DFT results

| compound | symmetry | case | theory | remark | volume [Å³/atom] | experiment |
|---|---|---|---|---|---|---|
| fcc Ni | - | -0.8% uniaxial deformation along [001] | SCAN | - | 10.3 | unstrained Ni (Fm-3m): volume = 10.94 Å³/atom (293 K, diffraction) |
| InGa7P5As3 | Cm, monoclinic | +2% uniaxial deformation along [010] | PBE | - | 22.8 | - |
| cobalt nickel silicide Co3NiSi8 | C2/m, monoclinic | +1.6% (100) biaxial strain | PBE | - | 13.2 | - |
| B4AlNP4 | R3m, rhombohedral | - | r2SCAN | - | 11.6 | - |
| tungstenite (WS2) | P6_3/mmc, hexagonal | - | LDA | - | 16.9 | volume = 17.68 Å³/atom (diffraction) |
| MoSi7C8 | R3m, rhombohedral | - | r2SCAN | - | 10.6 | - |
| chalcopyrite CuGaSe2 | - | - | PBEsol+U | - | 21.5 | volume = 21.76 Å³/atom (293 K, diffraction) |
| PbCdSeTe | R3m, rhombohedral | +1.6% uniaxial deformation along [0001] | PET-OMat-S (machine-learned potential) | - | 29.5 | - |
| rock-salt MgTe | - | starting from the P3221 structure | AM05 | - | 26.0 | MgTe (P63mc): volume = 33.00 Å³/atom (diffraction) |
| ordered Sn0.25Si0.25Ge0.5 | R3m, rhombohedral | - | PBE | - | 25.8 | - |
| magnesium manganese oxide MgMn4O9 | P4/n, tetragonal | - | PBE+U | - | 10.1 | - |
| indium scandium aluminum arsenide In2ScAlAs4 | P3m1, trigonal | - | PET-OMat-S (machine-learned potential) | - | 27.9 | - |
| Mg3S2Se | P3m1, trigonal | - | rSCAN | - | 23.7 | - |
| barium ruthenium vanadium oxide Ba2RuVO6 | P4/mmm, tetragonal | +2% uniaxial deformation along [110] | PBE | - | 13.0 | - |
| Ba-Al-Sn compound Ba3Al2Sn2 | Immm, orthorhombic | - | PET-MAD-S 1.6 (machine-learned potential) | - | 36.0 | volume = 35.41 Å³/atom (diffraction) |
| HfF2Cl2 | Cmmm, orthorhombic | - | PBE+D3(BJ) | - | 26.3 | - |
| strontium titanium zirconium oxide SrTi2ZrO6 | P4/mmm, tetragonal | - | PBEsol | - | 11.4 | - |
| orthorhombic ZnSiN2 | - | - | PET-OMAD-S (machine-learned potential) | - | 10.3 | - |
| ordered Ge0.875Sn0.125 | Pmn2_1, orthorhombic | - | LDA | - | 23.2 | - |
| Nb-W-Mo compound NbW2Mo2 | Fmm2, orthorhombic | -0.75% (001) biaxial strain | MACE-MPA-0 (machine-learned potential) | - | 16.2 | - |
| Pt-Ni compound PtNi3 | P2/m, monoclinic | - | LAK | doubtful | 12.9 | - |
| Ag2Al2SeS3 | C2, monoclinic | -1.5% (001) biaxial strain | MACE-MPA-0 (machine-learned potential) | - | 22.4 | - |
| lead zirconium oxide PbZrO3 | P4mm, tetragonal | - | rVV10 | - | 15.0 | PbZrO3 (Pbam): volume = 14.27 Å³/atom (100 K, diffraction) |
| FeCu3Co4Mn4Ni4 | I4mm, tetragonal | at 2.5 GPa | PET-OMat-S (machine-learned potential) | - | 11.4 | - |